Simulation summary

Q: What does PET-MAD-S 1.6+D3(BJ) (machine-learned potential) give for phosphorus replacing selenium (P(Se)) in monoclinic BiSb₃SeTe₅ (space group Cm) (1 out of 4)?
A: The energy of substitution is 1.29 eV.

Task: estimate the SevenNet-l3i5 (machine-learned potential) result for a neutral O interstitial in LaPd2Ge2 (space group I4/mmm) (25-atom cell, from the pure elements).
Answer: E_f -1.89 eV

Q: What does MACE-MPA-0 (machine-learned potential) give for CaZrSi2 (space group Amm2)?
A: The V/N is 19.9 Å3/atom.

As measured, YCo3NiB (P6/mmm) has a saturation moment per atom of 0.283 μB.
Task: estimate the GGA-PBEsol result for YCo3NiB (space group P6/mmm) (remark: doubtful).
Answer: net magnetization 0.00 μB/atom

When the (110) surface of ZnSe (F-43m) is measured, the electron affinity is 4.12 eV ((110) face, photoemission ionisation energy minus band gap).
Q: What does GGA-PBE give for cubic ZnSe(110) surface (thickness t = 10.1 Å)?
A: The electron affinity (EA) is 3.96 eV.

Q: What does PET-OMat-S (machine-learned potential) give for trigonal In₃P₂As(112̄0) surface (space group P3m1) (thickness t = 8.4 Å)?
A: The surface energy σ is 0.51 J/m^2.

As measured, PbS (Fm-3m) has a shear modulus of 31.9 GPa (295 K, Voigt-Reuss-Hill average of measured elastic constants), a Young's modulus of 84 GPa (cubic, polycrystal, 293 K), a C11 of 127 GPa (rock salt, 300 K), a C12 of 29.8 GPa (galena, single crystal, 298 K), a C44 of 23 GPa (300 K) and a Poisson's ratio of 0.27 (polycrystal).
Task: estimate the rSCAN result for galena (PbS).
Answer: Hill-averaged shear modulus GH 33.06 GPa, Hill-averaged Young's modulus 83.84 GPa, single-crystal elastic constant C11 143.1 GPa, single-crystal elastic constant C12 18.78 GPa, single-crystal elastic constant C44 21.05 GPa and Hill-averaged Poisson ratio 0.268

Q: What does HSEsol give for monoclinic Cd₃Zn₂S₅(010) surface (space group Cm) (thickness t = 8.1 Å)?
A: The electron affinity (EA) is 3.90 eV.

Task: estimate the LAK result for arsenic replacing selenium (As(Se)) in a sheet of WSeS (25% As doping) (remark: doubtful).
Answer: E_vac − EF 5.47 eV

Task: estimate the GGA-PBEsol result for rhombohedral Al₂NP (space group R3m).
Answer: Hill-averaged shear modulus GH 43.18 GPa, Hill-averaged Young's modulus 114.4 GPa, single-crystal elastic constant C11 156.9 GPa, single-crystal elastic constant C12 70.13 GPa, single-crystal elastic constant C13 74.40 GPa and single-crystal elastic constant C33 250.8 GPa

Q: What does PET-OMAD-S (machine-learned potential) give for rhombohedral PbSnSSe (space group R3m)?
A: The V/N is 26.0 Å3/atom.

Task: estimate the GGA-PBEsol result for tetragonal NbW₄(110) surface (space group I4/mmm) (thickness t = 6.7 Å).
Answer: near-Fermi-level density of states (DOS, window half-width ≈ 0.2 eV) 0.967 states/eV per atom

Experiment gives MnS2 (pyrite, Pa-3) an ordered moment of 5 μB (for Mn).
Q: What does WC give for cubic MnS₂ (space group Pa3̄)?
A: The near-Fermi-level density of states (DOS, window half-width ≈ 0.4 eV) is 0.631 states/eV per atom, the electron spin polarization in an energy window around EF is -95.47 % and the highest spin moment of any atom is 1.153 μB.

Task: estimate the GGA-PBE result for cubic ReTe₂ (space group Pa3̄) (remark: doubtful).
Answer: near-Fermi-level density of states (DOS, window half-width ≈ 0.4 eV) 0.993 states/eV per atom

Q: What does HSEsol give for a neutral Ti vacancy (site 1 of 3) in ZrTi3O8 (space group P2) (24-atom cell)?
A: The calculated E_LUMO − E_HOMO is 1.633 eV, the total spin magnetic moment of the cell is 4 μB and the highest spin moment of any atom is 0.799 μB.

Q: What does GGA-PBEsol give for tetragonal LiCoAs(001) surface (space group P4/nmm) (thickness t = 18.2 Å)?
A: The E_vac − EF is 2.95 eV.

Task: estimate the r²SCAN result for the (010) surface of GaAl2Sb3 (space group Imm2) (6.5 Å film).
Answer: avg. NN distance rNN 2.666 Å, distance between the top and bottom atomic planes of the slab 4.869 Å and smallest interatomic separation 2.654 Å

Task: estimate the GGA-PBE result for PtSn4-type IrSn₄(110) surface (thickness t = 8.5 Å).
Answer: avg. NN distance rNN 2.692 Å, distance between the top and bottom atomic planes of the slab 7.534 Å and smallest interatomic separation 2.664 Å

Q: What does GGA-PBEsol give for a neutral Ga vacancy (next to 1 P and 3 Sb) in Ga2PSb (space group R3m) (32-atom cell)?
A: The mean outward displacement of first-shell atoms from the defect site is -0.366 Å and the largest displacement magnitude among host-lattice atoms is 0.423 Å.

In the lab, Ag (phase not stated) shows a work function of 4.26 eV (relatively uncertain, photoemission).
Task: estimate the r2SCAN+D3(BJ) result for the (0001) surface of 4H-Ag (space group P63/mmc) (7.0 Å film).
Answer: E_vac − EF 4.55 eV

Task: estimate the GGA-PBEsol result for orthorhombic WMoSi₄ (space group Cmmm) (remark: doubtful).
Answer: near-Fermi-level density of states (DOS, window half-width ≈ 0.2 eV) 0.086 states/eV per atom

Task: estimate the EAM (force field) result for tetragonal Fe₂Co₃Ag₃ (space group P4mm).
Answer: Hill-averaged shear modulus GH 49.08 GPa, Hill-averaged Young's modulus 131.7 GPa, single-crystal elastic constant C11 195.5 GPa, single-crystal elastic constant C12 93.53 GPa, single-crystal elastic constant C13 126.9 GPa and single-crystal elastic constant C33 159.8 GPa

Task: estimate the PET-OMat-S (machine-learned potential) result for tetragonal RuNiSi₄(101) surface (space group P4/mmm) (thickness t = 9.6 Å).
Answer: surface energy σ 1.14 J/m^2

Task: estimate the GGA-PBEsol result for tetragonal CdZnSe₂ (space group P4̄m2) (+3% biaxial strain in the (001) plane).
Answer: a 4.243 Å and c-axis lattice parameter 5.693 Å